According to PET-OMat-S (machine-learned potential), cubic MoRuSi [F-43m, #216] has a volume of 16.3 A^3/atom.

According to PBE+D3(BJ), trigonal SnVS3Se [P3m1, #156] (at 6 GPa) has a volume of 17.8 A^3/atom.

At the rigid-ion Morse (force field) level, Li6ZnO4 [P42/nmc] (+1% biaxial strain in the (001) plane) shows a volume of 9.1 A^3/atom.

At the PBEsol level, monoclinic Sc2GaY3N6 [Cm, #8] shows a volume of 12.9 A^3/atom.

According to MACE-MPA-0+D3(BJ) (machine-learned potential), Cs2CdSeSO6 [R3m] has a volume of 18.5 A^3/atom.

According to PBEsol, Li4In2GaAs [R-3m] has a volume of 17.2 A^3/atom.

At the GFN1-xTB (tight binding) level, rhombohedral CuAgBr2 [R3m, #160] shows a volume of 27.7 A^3/atom.

According to PBE+D3(BJ), monoclinic TaS2 (tantalum disulphide) [C2/m, #12] has a volume of 18.5 A^3/atom. In experiments on TaS2 (Fmm2), the volume is 35.06 Å³/atom (diffraction).

At the PBE+U level, cubic HgCo5O8 [F-43m, #216] shows a volume of 10.4 A^3/atom.

At the optB88-vdW level, tetragonal CdSnO2 [P4/nmm, #129] shows a volume of 17.5 A^3/atom.

According to LDA, rhombohedral BiAlO3 [R-3c, #167] has a volume of 10.5 A^3/atom.

At the PBEsol+U level, double perovskite strontium nickel tungstate [I4/m, #87] (remark: not the ground state) shows a volume of 12.2 A^3/atom. In experiments on it, the volume is 12.22 Å³/atom (diffraction).

At the LDA level, monoclinic Sb2Se3 (diantimony triselenide) [C2/m, #12] shows a volume of 25.6 A^3/atom. In experiments on Sb2Se3 (Pnma), the volume is 26.92 Å³/atom (diffraction).

According to GFN1-xTB (tight binding), trigonal Ga5AlN6 [P3m1, #156] has a volume of 12.8 A^3/atom.

At the PBE+D3(BJ) level, monoclinic VPtS4 [C2/m, #12] shows a volume of 17.3 A^3/atom.

At the PBEsol level, rhombohedral ZrW3TiC5 [R3m, #160] (-1.2% biaxial strain in the (0001) plane) shows a volume of 10.5 A^3/atom.

According to PET-OMAD-S (machine-learned potential), rhombohedral Ga7N4P3 [R3m, #160] (+1% uniaxial strain along [0001]) has a volume of 14.8 A^3/atom.

According to rev-vdW-DF2, monoclinic Sb2STe2 [Cm, #8] has a volume of 30.2 A^3/atom.

According to rVV10, tetragonal ZnSn3O4 [P4mm, #99] has a volume of 18.1 A^3/atom.

According to r²SCAN, monoclinic hafnium(IV) oxide [P21/c, #14] has a volume of 11.4 A^3/atom. Experimentally, it has a volume of 11.53 Å³/atom (diffraction).

At the EAM (force field) level, Ti4MoAl3 [Cm] (-1% biaxial strain in the (100) plane) shows a volume of 17.5 A^3/atom.

At the r²SCAN level, orthorhombic Cs2Tl2Br3Cl3 [Fmm2, #42] shows a volume of 37.4 A^3/atom.

At the MACE-MPA-0+D3(BJ) (machine-learned potential) level, orthorhombic AsTaO4 [Cmmm, #65] shows a volume of 12.3 A^3/atom.

At the r²SCAN level, wurtzite aluminum monophosphide shows a volume of 20.5 A^3/atom.

At the SevenNet-l3i5 (machine-learned potential) level, tetragonal SnSi2Ge3 [I-4m2, #119] shows a volume of 24.2 A^3/atom.

According to PBE, FeNi2 [Cmmm] (+0.75% biaxial strain in the (100) plane) has a volume of 11.2 A^3/atom.

According to SCAN, tetragonal NbAs (niobium monoarsenide) [I41md, #109] (-2% biaxial strain in the (110) plane) has a volume of 16.9 A^3/atom. As measured, unstrained NbAs (I41md) has a volume of 17.39 Å³/atom (diffraction).

At the PBE level, GaAl2As3 [Cmcm] shows a volume of 22.9 A^3/atom.

According to PBEsol, Zr3HfO8 [Pmm2] has a volume of 11.0 A^3/atom.

At the PBE level, tetragonal La2ScAlO6 [P4/mmm, #123] (at 8 GPa) shows a volume of 11.8 A^3/atom.

According to PBE, TaNb2CO2 [Cm] has a volume of 11.4 A^3/atom.

According to SevenNet-0 (machine-learned potential), wurtzite gallium monoarsenide (-0.8% uniaxial strain along [1-100]) has a volume of 23.7 A^3/atom. As measured, unstrained GaAs (F-43m) has a volume of 22.59 Å³/atom (diffraction).